DFT results

| Formula | Symmetry | Case | Method | Remark | Result | measured |
|---|---|---|---|---|---|---|
| Cs2AgCuTe2 | P-6m2 | - | PET-MAD-S 1.6 (machine-learned potential) | - | average volume per atom 36 Å^3/atom | - |
| orthorhombic Sc₆SiGeS₄ | Pmmn | 2/2 superlattice | TM | doubtful: it includes the strain energy of another functional's geometry | ΔH_f -1.6 eV atom⁻¹ | - |
| tetragonal Hf₂RuRh | P4/mmm | 2/2 superlattice | DFT-PBEsol | - | density 13.89 g cm⁻³; mean nearest-neighbour (NN) spacing 2.787 Å; lattice parameter a 3.244 Å; cell parameter along the c axis 12.74 Å; average nearest-neighbor distance around Rh (CN = 8) 2.794 Å; average nearest-neighbor distance around Ru (CN = 8) 2.791 Å | - |
| powellite (calcium molybdate) | - | - | DFT-r2SCAN | - | directionally averaged hole effective mass (harmonic mean) 2.155 m_e | - |
| VSe₂H | - | two-dimensional (2D) nanosheet, parallel-stacked bilayer, Se on top of Se | PBEsol+DMFT | - | highest long-lived on-site d-electron moment in the paramagnetic (PM) phase 0.031 Bohr magnetons; max. instantaneous d moment 1.755 Bohr magnetons | - |
| orthorhombic HfTiAs | Cmm2 | 2/2 superlattice | DFT-r2SCAN | - | average nearest-neighbor distance around Hf (CN = 5) 2.724 Å | - |
| MoWFe2Pt4 | P4/mmm | 1 + 1 superlattice | DFT (LDA) | - | average volume per atom 14 Å^3/atom | - |
| orthorhombic CaMnO₂ | Pmmm | 3/3 superlattice | DFT-PBEsol | - | maximum local spin moment 4.431 Bohr magnetons | - |
| orthorhombic Hf₂TaWSi₂ | Pmn2₁ | 2/2 superlattice | DFT-r2SCAN | - | density 12.72 g cm⁻³; mean nearest-neighbour (NN) spacing 2.607 Å; lattice parameter a 3.534 Å; lattice parameter b 6.925 Å; cell parameter along the c axis 8.298 Å; average nearest-neighbor distance around W (CN = 6) 2.649 Å | - |
| tetragonal ZrTiAl₆ | P4/nmm | 2/2 superlattice | DFT (LDA) | - | bulk modulus B_0 114 GPa | - |
| orthorhombic Zr₂SiGe₃ | Amm2 | - | HISS | - | average volume per atom 17 Å^3/atom | - |
| TaNbCSe2 | - | sheet, two layers, turned 180°, Se over C | v2-sregTM | doubtful | work function Φ 5.1 eV | - |
| tetragonal FeCo₂Ir₂ZnGa₂ | P4/mmm | 2/2 superlattice | DFT-PBEsol | - | density 12.77 g cm⁻³; mean nearest-neighbour (NN) spacing 2.495 Å; lattice parameter a 4.135 Å; cell parameter along the c axis 11.61 Å; average nearest-neighbor distance around Ir (CN = 8) 2.589 Å; average nearest-neighbor distance around Co (CN = 8) 2.466 Å | - |
| monoclinic Ta₂Si₃ | C2/m | - | PET-OMat-S (machine-learned potential) | - | average volume per atom 15 Å^3/atom | - |
| BaSrPb4 | P2/m | 1 + 1 superlattice | DFT-r2SCAN | - | bulk modulus B_0 33 GPa | - |
| NiB | Cmcm | - | PET-OMat-S (machine-learned potential) | - | arithmetic mean of the Voigt and Reuss shear moduli 105.5 GPa; VRH-averaged elastic modulus E 278.5 GPa; isotropic Poisson ratio (VRH) 0.320; longitudinal wave velocity of the polycrystalline aggregate 7.447 km/s; polycrystalline shear wave velocity 3.830 km/s; elastic-constant Debye temperature T_D 637.8 K | - |
| inverse Heusler Mn₂CoGe | F4̄3m | - | DFT-PBEsol | doubtful | magnetic moment 0.8 μ_B/atom | saturation moment per atom = 0.7475 μB (polycrystal, 5 K, SQUID) |
| cubic CrIr₃ | Pm3̄m | - | DFT (LDA) | - | average volume per atom 13 Å^3/atom | - |
| tetragonal Pt₂AgGa | P4/mmm | - | MACE-MPA-0 (machine-learned potential) | - | elastic tensor component C44 50.92 GPa; isotropic Poisson ratio (VRH) 0.368; longitudinal wave velocity of the polycrystalline aggregate 3.755 km/s; polycrystalline shear wave velocity 1.715 km/s; elastic-constant Debye temperature T_D 229.4 K | - |
| orthorhombic Ta₄Mn₃Fe | Pmmm | - | PET-OMat-S (machine-learned potential) | - | average volume per atom 14 Å^3/atom | - |
| monoclinic Cs₂AuCuTe₂ | C2/m | - | r2SCAN+D4 | - | theoretical energy band gap 1.7 eV | - |
| trigonal Hg₃ZnSeSTe₂ | P3m1 | 3/3 superlattice | DFT-PBEsol | - | ΔH_f -0.2 eV atom⁻¹ | - |
| K2ZrTiO6 | P2/m | 2 + 2 superlattice | rMS-RPBEl | doubtful: it includes the strain energy of another functional's geometry | ΔH_f -2.2 eV atom⁻¹ | - |
| delafossite silver aluminum oxide | R3̄m | - | DFT-PBEsol | - | ΔH_f -2.0 eV atom⁻¹ | - |
| monoclinic Cd₂C₃ | C2/m | - | RPA@r2SCAN | - | ΔH_f 0.8 eV atom⁻¹ | - |
| NbAl | I41/amd | - | GAM | - | mean density of states in a window of roughly ±0.4 eV centred on E_F 0.370 states/eV per atom | - |
| Sr2Ag2Pd2ZnGe3 | P2 | 2 + 2 superlattice | DFT-r2SCAN | - | density 7.130 g cm⁻³; mean nearest-neighbour (NN) spacing 2.695 Å; lattice parameter a 6.269 Å; lattice parameter b 6.317 Å; cell parameter along the c axis 10.43 Å; conventional unit cell angle β 90.09 degrees | - |
| monoclinic Sr₂FeCuO₄ | C2/m | 2/2 superlattice | WC | not the ground state | maximum local spin moment 2.632 Bohr magnetons | - |
| HfZrNb4N2 | P21/m | 2 + 2 superlattice | DFT-HSE06 | - | ΔH_f -0.9 eV atom⁻¹ | - |
| monoclinic TiNi₂Pt₂ | P2/m | 1/1 superlattice | DFT-HSE06 | doubtful | average volume per atom 14 Å^3/atom | - |
| cobalt(II) selenide | - | two-dimensional (2D) nanosheet, parallel-stacked bilayer with Se in the hollow position | HSEsol | - | theoretical energy band gap 0.0 eV | - |
| orthorhombic MoPtSi | Pnma | - | DFT-HSE06 | - | average volume per atom 14 Å^3/atom | - |